Computed values

[B3LYP] RbAg2SbS4 (space group P3_221), r2SCAN+rVV10 optimized structure: calculated band gap = 1.98 eV
[HSE06] cubic BAs (space group F-43m): volume = 13.6 Å³/atom; vs measured: volume 13.63 Å³/atom (diffraction)
[TASK] Na2Zn3(SeO3)4 (space group C2/c), on the r2SCAN structure: calculated least direct gap = 4.90 eV
[RPBE] NaSb (space group P21/c): calculated least direct gap = 0.58 eV; vs measured: band gap 0.82 eV
[B3LYP] FeB-type LaSi: lattice constant a = 8.596 Å, lattice constant b = 4.056 Å, lattice constant c = 6.131 Å; vs measured: a = 8.38, b = 3.99, c = 6.02 Å (diffraction, on the paper's own axes)
[G0W0@PBE] wurtzite AlN (space group P63mc), on the r2SCAN structure: calculated least direct gap = 6.02 eV; vs measured: band gap 5.9 eV (wurtzite, 300 K)
[HSE06] CuCd(SeO3)2 (space group P2_1/c): energy of formation = -0.89 eV/atom
[B3LYP] Fe2B2O5 (space group P-1) (remark: in its own antiferromagnetic order): net moment = 0.00 μB/atom
[HSE06+D3] KB6 (space group Pm-3m): lattice constant a = 4.173 Å; vs measured: a = 4.232 Å
[BLYP] ceria (CeO2): isotropic shear modulus = 65.0 GPa, isotropic Young's modulus = 172 GPa, isotropic Poisson's ratio = 0.322, elastic constant C11 = 312 GPa, elastic constant C12 = 85.1 GPa, elastic constant C13 = 85.1 GPa; vs measured: shear modulus 82.7 GPa (cubic fluorite, ceramic, ultrasonic shear sound speed and XRD density), Young's modulus 249 GPa (fluorite, polycrystal, 298 K), Poisson's ratio 0.3 (fluorite), C11 403 GPa (fluorite, single crystal, 298 K), C12 105 GPa (Brillouin scattering)
[LAK] CsCl-type ScIr: lattice constant a = 3.243 Å; vs measured: a = 3.206 Å
[PBE0] EuWO4 (space group I41/a): calculated least direct gap = 2.96 eV
[r2SCAN] scheelite SrWO4 (space group I41/a): lattice constant a = 5.432 Å, lattice constant c = 11.928 Å; vs measured: a = 5.411, c = 11.924 Å (tetragonal)
[HSE06 with spin-orbit coupling] BaSrTi2O6 (space group Fm-3m), based on the r2SCAN crystal structure: calculated least direct gap = 3.26 eV; vs measured: BaSrTi2O6 (alloy, Pm-3m): smallest direct gap 3.96 eV (film, optical transmittance)
[BEEF-vdW] ZrCl3 (space group P6_3/mcm): spin moment of Zr = 0.00 μB
[rev-vdW-DF2] scheelite-type BaWO4 (space group I4_1/a): elastic constant C33 = 83.5 GPa, elastic constant C44 = 28.2 GPa, elastic constant C66 = 36.3 GPa
[revTPSS] Si2ON2 (space group Cmc21): energy of formation = -1.68 eV/atom; vs measured: formation enthalpy -925 kJ/mol, or -1.917 eV/atom (sinoite, 298.15 K)
[rev-vdW-DF2] AlB2-type HfB2 (space group P6/mmm): isotropic shear modulus = 243 GPa, isotropic Young's modulus = 555 GPa, isotropic Poisson's ratio = 0.141, elastic constant C11 = 601 GPa, elastic constant C12 = 70.5 GPa, elastic constant C13 = 133 GPa; vs measured: shear modulus 236 GPa (hexagonal, average shear modulus), Young's modulus 500 GPa (AlB2 type), Poisson's ratio 0.12 (298 K)
[PBE+D3] Rh (space group Fm-3m): elastic constant C33 = 450 GPa, elastic constant C44 = 206 GPa, elastic constant C66 = 206 GPa; vs measured: C44 184 GPa (single crystal)
[PBE] Bi2ZnB2O7 (space group Pba2): electronic permittivity = 4.60
[r²SCAN0] skutterudite EuRu4Sb12: lattice constant a = 9.257 Å; vs measured: a = 9.282 Å (filled skutterudite)
[r2SCAN] rutile MgF2 (remark: of the electrons alone, at long wavelengths): refractive index = 1.40, birefringence = 0.0125; vs measured: refractive index 1.38 (approximate), size of the birefringence 0.012 (single crystal, green light, optically positive)
[OFR2] Nb4AlC3 MAX phase: energy of formation = -0.67 eV/atom
[rev-vdW-DF2] rock-salt CsH: elastic constant C33 = 27.0 GPa, elastic constant C44 = 5.0 GPa, elastic constant C66 = 5.0 GPa
[PBE] TbScO3 (space group Pnma) (remark: 4f levels left out): calculated least direct gap = 4.48 eV; vs measured: TbScO3 (Pnma): band gap 5.61 eV (film, ellipsometry)
[MS2] Fe2As (space group P4/nmm): volume = 12.6 Å³/atom; vs measured: volume 13.10 Å³/atom (diffraction)
[AM05] omeiite (OsAs2) (space group Pnnm): calculated band gap = 0.67 eV; vs measured: optical gap 0.9 eV (300 K, direct)
[vdW-DF-cx] MnNi (space group P4/mmm): spin moment of Mn = 2.92 μB, spin moment of Ni = 0.00 μB; vs measured: MnNi (CuAu (L1_0) type, P4/mmm): ordered moment 4 μB (for Mn, 77 K, neutron diffraction)
[rev-vdW-DF2] pyrope (Mg3Al2Si3O12): bulk modulus = 163 GPa; vs measured: bulk modulus 175 GPa (garnet, 298 K, adiabatic)
[r²SCANh] KAg2SbS4 (space group I-42m): volume = 25.4 Å³/atom; vs measured: volume 25.01 Å³/atom (diffraction)
[rVV10] CeAl2 (space group Fd-3m): bulk modulus = 70 GPa; vs measured: bulk modulus 69 GPa
[r2SCAN] K3Cr2P3S12 (space group P2_1/c): calculated band gap = 2.21 eV